CsCuO₂ in Cmcm
functional: r²SCAN+rVV10
volume: 21.4 Å³ per atom
experiment: volume = 21.59 Å³/atom (diffraction)

RbAuCl3 in I4/mmm, gap: HSE06, wavelength: 589, thickness: 500
functional: r²SCAN+rVV10 with independent particles and HSE06's gap
electronic permittivity by independent particles: 11.35

CaYV₂O₆ in P1
functional: r²SCAN+U
magnetic moment: 0.00 μB per atom

CsLiHgCl₄ in I4̄
functional: HSEsol
volume: 33.2 Å³ per atom

Au₂Al₂Sn in P6₃/mmc
functional: r2SCAN meta-GGA
magnetic moment: 0.00 μB per atom

CsSrSb in P4/nmm
functional: r2SCAN meta-GGA
formation energy: -1.00 eV per atom

CuNiO₂ in I4₁/amd
functional: r2SCAN meta-GGA
volume: 9.3 Å³ per atom

LaRhS₃ in Pnma
functional: DFT (PBE)
formation energy: -1.34 eV per atom

Ca₃InGeI₅ in P3m1
functional: HSE06 hybrid DFT
calculated band gap: 1.15 eV

NiCoF₆ in P2₁/c
functional: r²SCAN+U
calculated least direct gap: 1.54 eV

AlOCl in F4̄3m
functional: DFT (PBE)
volume: 16.0 Å³ per atom
experiment: AlOCl (Pmmn): volume = 16.71 Å³/atom (diffraction)

CrF2 in I4/mmm
functional: r2SCAN meta-GGA
volume: 78.2 Å³ per atom
experiment: CrF2 (P21/c): volume = 12.96 Å³/atom (diffraction)